First-principles data

Q: What does r2SCAN give for IrSrGe$_{3}$ (I4mm)?
A: The volume is 20 Å³/atom.

Q: What does r²SCAN+rVV10 give for SrSbSeIF (P4/nmm)?
A: The volume is 28 Å³/atom.

Task: estimate the r2SCAN result for Tl$_{7}$Cs (R$\bar{3}$m).
Answer: volume 35 Å³/atom

Q: What does r²SCAN+rVV10 give for GeSb$_{2}$O$_{6}$ (P312)?
A: The volume is 12 Å³/atom.

Task: estimate the PBEsol result for Zn$_{2}$Pd$_{6}$SiP (P4mm).
Answer: volume 15 Å³/atom

Task: estimate the r2SCAN result for Li2HgGeTe4 (Pm).
Answer: volume 32 Å³/atom

Task: estimate the PBE result for MgPt4In4 (R-3m).
Answer: volume 19 Å³/atom

Task: estimate the r2SCAN result for NiCoTa$_{2}$H$_{3}$ (Cm).
Answer: volume 9 Å³/atom

Q: What does r2SCAN give for BiLiSe$_{2}$ (P3m1)?
A: The volume is 27 Å³/atom.

Task: estimate the r²SCAN+rVV10 result for BiBaLi (P6$_{3}$/mmc).
Answer: volume 33 Å³/atom

Task: estimate the r²SCAN+rVV10 result for Ca3Al2As4 (C2/c).
Answer: volume 24 Å³/atom

Task: estimate the r2SCAN result for L21 InHfAu$_{2}$.
Answer: volume 19 Å³/atom
Experiment gives it a volume of 17.28 Å³/atom (diffraction).

Q: What does r2SCAN give for AuNaK (Fmmm)?
A: The volume is 30 Å³/atom.

Q: What does r2SCAN give for Tl4BSe3Cl (R3m)?
A: The volume is 30 Å³/atom.

Task: estimate the r2SCAN result for Sn$_{2}$InY (P4/mmm).
Answer: volume 25 Å³/atom

Q: What does r²SCAN+rVV10 give for PtNa (P6$_{3}$/mmc)?
A: The volume is 23 Å³/atom.